FeTeCl7 in P1, at 8 GPa / r2SCAN+D3(BJ) / a-axis lattice constant 5.860 Å / b lattice parameter 7.639 Å / lattice parameter c 8.948 Å / calculated density 3.699 g/cm^3 / mean distance to the closest neighbouring atom 2.221 Å / shortest bond length from Cl to its first coordination sphere 2.100 Å; vs experimental value: FeTeCl7 (P1): a = 6.539, b = 8.388, c = 9.966 Å (X-ray diffraction, on the paper's own axes)
Fe3N2 in No. 167, moments aligned in the same direction / PBEsol / a-axis lattice constant 4.698 Å / lattice parameter c 13.18 Å / calculated density 7.736 g/cm^3 / mean distance to the closest neighbouring atom 1.851 Å
Au6PdTi in No. 12, +2% [100] uniaxial strain / r2SCAN / a-axis lattice constant 9.170 Å / b lattice parameter 4.036 Å / lattice parameter c 8.295 Å / calculated density 16.35 g/cm^3 / mean distance to the closest neighbouring atom 2.842 Å / shortest bond length from Ti to its first coordination sphere 2.846 Å
Mn2NiPdSb2 in No. 160, (0001) biaxial strain, ε = -1% / PBEsol / a-axis lattice constant 4.168 Å / lattice parameter c 21.02 Å / calculated density 8.167 g/cm^3 / mean distance to the closest neighbouring atom 2.529 Å / shortest bond length from Pd to its first coordination sphere 2.593 Å / maximum first-shell bond length around palladium 2.697 Å
Al4In2P3Sb3 in No. 156 / r2SCAN / a-axis lattice constant 4.208 Å / lattice parameter c 20.74 Å / calculated density 4.154 g/cm^3 / mean distance to the closest neighbouring atom 2.498 Å
AlAsHf2Ni2 in No. 122 / HSE06 / a-axis lattice constant 5.837 Å / lattice parameter c 11.74 Å / calculated density 9.567 g/cm^3 / mean distance to the closest neighbouring atom 2.524 Å / shortest bond length from As to its first coordination sphere 2.515 Å / maximum first-shell bond length around arsenic 2.515 Å
Al4C4FeMnMo6 in No. 8, +2.4% [010] uniaxial strain / PBEsol / a-axis lattice constant 26.32 Å / b lattice parameter 3.042 Å / lattice parameter c 5.124 Å / calculated density 6.954 g/cm^3 / mean distance to the closest neighbouring atom 2.197 Å / shortest bond length from Mn to its first coordination sphere 1.930 Å
C11H7N in No. 4, at a pressure of 3 GPa / HSE06+D3 / a-axis lattice constant 3.633 Å / b lattice parameter 13.00 Å / lattice parameter c 7.038 Å / calculated density 1.550 g/cm^3 / mean distance to the closest neighbouring atom 1.138 Å / shortest bond length from N to its first coordination sphere 1.156 Å
Zr2TiSe6 in P-31m / r2SCAN+rVV10 / a-axis lattice constant 6.441 Å / lattice parameter c 6.150 Å / calculated density 5.292 g/cm^3 / mean distance to the closest neighbouring atom 2.606 Å
Bi4Ge3O12 in I4/mmm, +1.5% uniaxial strain along [110] / r2SCAN+D3(BJ) / a-axis lattice constant 3.730 Å / lattice parameter c 32.47 Å / calculated density 9.159 g/cm^3 / mean distance to the closest neighbouring atom 2.000 Å / shortest bond length from O to its first coordination sphere 1.743 Å / maximum first-shell bond length around oxygen 2.274 Å; vs experimental value: Bi4Ge3O12 (I-43d): density 7.13 g/cm³ (undoped)
monoclinic benzene (C6H6) / HSE06+D3 / a-axis lattice constant 5.626 Å / b lattice parameter 5.558 Å / lattice parameter c 7.849 Å / calculated density 1.134 g/cm^3 / mean distance to the closest neighbouring atom 1.083 Å / lattice angle β of the conventional cell 111.2 °
B6NP5 in No. 25, (001) biaxial strain, ε = -3% / HSE06 / a-axis lattice constant 3.011 Å / b lattice parameter 9.041 Å / lattice parameter c 4.426 Å / calculated density 3.221 g/cm^3 / mean distance to the closest neighbouring atom 1.800 Å / shortest bond length from B to its first coordination sphere 1.585 Å